Computed values

| crystal | space group | method | volume [A^3/atom] | expt. |
|---|---|---|---|---|
| ZrTiS4 | No. 18 | SevenNet-l3i5 (machine-learned potential) | 21.0 | - |
| CdGeI4 | No. 6 | DFT (LDA) | 33.2 | - |
| B1 AlN | - | DFT-PBEsol | 8.3 | AlN (P63mc): volume = 10.43 Å³/atom (diffraction) |
| TiPtSSe3 | No. 12 | DFT (LDA) | 19.6 | - |
| AgGaNBr | R3m | DFT-r2SCAN | 17.2 | - |
| Zn2Ge2As3P | No. 5 | BLYP | 24.6 | - |
| HfTiN | No. 31 | DFT-PBEsol | 13.6 | - |
| PtPd2Ni | No. 160 | EAM (force field) | 14.0 | - |